Computed values

We ran r2SCAN on ilmenite-type cadmium metastannate and found that its volume is 13 Å³ per atom.

When KNaTl2Te4 (P4/mcc, No. 124) is calculated with r²SCAN+rVV10, the shear modulus is 12 GPa and the Young's modulus is 30 GPa.

When Cu2CdSiS4 (P21/m) is calculated with r²SCAN+rVV10, the density is 4.27 g/cm³, the energy above competing phases is 57 meV/atom and the cohesive energy is 3.92 eV/atom. Measurements on Cu2CdSiS4 (orthorhombic, Pmn21) find a density of 4.27 g/cm³ (X-ray density).

We ran r²SCAN+rVV10 on Rb2TlPt3Ir3B7N7Te12 (P3) and found that its volume is 23 Å³ per atom.

When a (3 3 1)-oriented surface of pyrochlore calcium pyrotantalate is calculated with r2SCAN (remark: may be polar), the surface energy is 1.6 J/m².

When NaRh3O6 (C2/m, No. 12) is calculated with r2SCAN, the bulk modulus is 61 GPa.

When Ru2TaIn (Fm-3m, No. 225) is calculated with r2SCAN, the volume is 16 Å³ per atom.

We ran r²SCAN+rVV10 on CuGe6Te7 (P-1) and found that its density is 5.80 g/cm³, its energy above competing phases is 37 meV/atom, its cohesive energy is 3.31 eV/atom and its states at Fermi level is 0.13 per eV per atom.

When a (1 0 0)-oriented surface of NbOsSi (Pnma, No. 62) is calculated with r2SCAN, the surface energy is 2.6 J/m².

We ran r²SCAN+D4 on ZrCl2 (zirconium dichloride) (P6_3/mmc, No. 194) and found that its density is 4.10 g/cm³ and its energy above competing phases is -92 meV/atom.

We ran an estimate of Ce³⁺'s light (r²SCAN+U ΔSCF and a learned potential's force constants, scaled to measurement) on CaGeN2 (R-3m, No. 166) and found that its estimated energy of Ce³⁺'s 5d-4f emission is 1.46 eV.

We ran r2SCAN on NbRuAs (Pnma, No. 62) and found that its energy of formation is -0.6 eV per atom.

When Rh2PtGeBi2 (P63/mmc) is calculated with r²SCAN+rVV10, the density is 12.51 g/cm³, the cohesive energy is 4.70 eV/atom and the states at Fermi level is 0.497 per eV per atom.

We ran r2SCAN on Pb4Os4O13 (F-43m, No. 216) and found that its net moment is 0.0 μB per atom.

When scheelite-type barium molybdate is calculated with an optimally tuned hybrid (PBE-based), the tuned share of exact exchange at short range is 26.0 % and the spread of the Wannier function that it's tuned on is 3.72 Å².

We ran HSEsol on Na2Ba3H4SBr2 (I4/mmm, No. 139) and found that its energy of formation is -1.2 eV per atom.

We ran HSE06 on Bi16AuZr15O56 (P1) and found that its calculated band gap is 1.3 eV.

We ran r2SCAN on AlP (aluminium phosphide) (P2/m, No. 10) and found that its electronic permittivity by r2SCAN is 7.53. Experiment gives AlP (cubic, F-43m) an electronic permittivity of 7.4.

We ran r²SCAN+rVV10 on CdBe4Te5 (P-4m2, No. 115) and found that its energy of formation is -0.4 eV per atom.

We ran r2SCAN on ordered CuSe0.5S0.5 (R3m, No. 160) and found that its density is 5.47 g/cm³, its energy above competing phases is 114 meV/atom, its cohesive energy is 3.45 eV/atom and its states at Fermi level is 0.73 per eV per atom.

We ran r2SCAN on NbPd3 (P6_3/mmc, No. 194) and found that its net moment is 0.0 μB per atom.

We ran the study of doping limits (r²SCAN, against HSE06's band edges) on Ga3BO6 (Pnma) and found that its p-type doping limit above the valence-band top is 0.88 eV and its n-type doping limit below the conduction-band bottom is 0.50 eV.

When ScRh3Ge2 (P-3m1, No. 164) is calculated with r2SCAN, the shear modulus is 42 GPa and the Young's modulus is 115 GPa.

We ran r2SCAN on TaN (tantalum mononitride) (P-6m2, No. 187) and found that its energy of formation is -1.3 eV per atom. In the lab, TaN (phase not stated) shows a formation enthalpy of -58.2 kcal/mol, or -1.26 eV/atom (298 K).

When V5Ni2Ru (Pmm2, No. 25) is calculated with r2SCAN, the volume is 13 Å³ per atom.

We ran r2SCAN on V6MoTc2 (I4/mmm, No. 139) and found that its net moment is 0.0 μB per atom.

When Li7SrCo10Al12 (Amm2) is calculated with r2SCAN, the mean surface energy of the equilibrium shape is 0.66 J/m², the share of the equilibrium shape on its main form of face is 69 %, the flatness of the equilibrium shape is 4.41, the elongation of the equilibrium shape is 1, the sphericity of the equilibrium shape is 0.64 and the formation energy of a 5 nm particle is -0.239 eV per atom.

We ran RPBE on a (0001)-oriented surface of Sc2Hf8Sn2N9 (R-3m, No. 166) and found that its adsorption energy of O by RPBE is 1.50 eV.

We ran r2SCAN on Cs3ZnF5 (I4/mcm, No. 140) and found that its net moment is 0.0 μB per atom.

When a (0 1 0)-oriented surface of SrAl2C2 (Fddd, No. 70) is calculated with r2SCAN (remark: may be polar), the surface energy is 1.4 J/m².

When Ba12Zr9Mo2O36 (R-3m, No. 166) is calculated with HSE06, the calculated least direct gap is 3.72 eV.

When a (11-20)-oriented surface of Ta3Ru8Al3Sn2 (R-3m, No. 166) is calculated with r²SCAN+rVV10, the surface energy is 2.7 J/m².